Benchmark for SrZn2Sb2 (P-3m1)

### Lattice constant a
| source | value | notes |
|---|---|---|
| r²SCAN | 4.51 Å | calculated |
| PBEsol | 4.481 Å | calculated |
| PBE | 4.561 Å | calculated |
| expt. | 4.5 Å | polycrystal, powder X-ray diffraction |
| expt. | 4.503 Å | polycrystal |

### Band gap
| source | value | notes |
|---|---|---|
| HSE06 | 0.34 eV | calculated |
| MS2 | 0.00 eV | calculated |
| rSCAN | 0.00 eV | calculated |
| PBEsol+D3(BJ) | 0.00 eV | calculated |
| GW (G0W0 from HSE06) | 0.54 eV | calculated |
| PBE+D3(BJ) | 0.00 eV | calculated |
| r²SCAN | 0.00 eV | calculated |
| HSE06 with spin-orbit coupling | 0.12 eV | calculated |
| PBE+rVV10L | 0.00 eV | calculated |
| PBEsol | 0.00 eV | calculated |
| PBE | 0.00 eV | calculated |
| revPBE | 0.00 eV | calculated |
| rev-vdW-DF2 | 0.00 eV | calculated |
| LDA | 0.00 eV | calculated |
| expt. | 0.27 eV | polycrystal, thermal gap from the Seebeck maximum |

### Volume
| source | value | notes |
|---|---|---|
| SevenNet-0 (machine-learned potential) | 28.03 Å³/atom | calculated |
| PBEsol | 26.46 Å³/atom | calculated |
| RPBE | 29.4 Å³/atom | calculated |
| PBE | 27.93 Å³/atom | calculated |
| HSE06 | 27.47 Å³/atom | calculated |
| vdW-DF-cx | 26.6 Å³/atom | calculated |
| PBE+D3(BJ) | 26.8 Å³/atom | calculated |
| r²SCAN | 27.23 Å³/atom | calculated |
| optB88-vdW | 28.3 Å³/atom | calculated |
| SevenNet-l3i5 (machine-learned potential) | 27.97 Å³/atom | calculated |
| PW91 | 28.06 Å³/atom | calculated |
| MACE-MPA-0 (machine-learned potential) | 27.93 Å³/atom | calculated |
| PET-OMat-S (machine-learned potential) | 27.95 Å³/atom | calculated |
| r2SCAN+rVV10 | 26.78 Å³/atom | calculated |
| expt. | 27.06 Å³/atom | diffraction |

### Lattice constant c
| source | value | notes |
|---|---|---|
| r²SCAN | 7.737 Å | calculated |
| PBEsol | 7.607 Å | calculated |
| PBE | 7.738 Å | calculated |
| expt. | 7.716 Å | diffraction |
| expt. | 7.721 Å | polycrystal |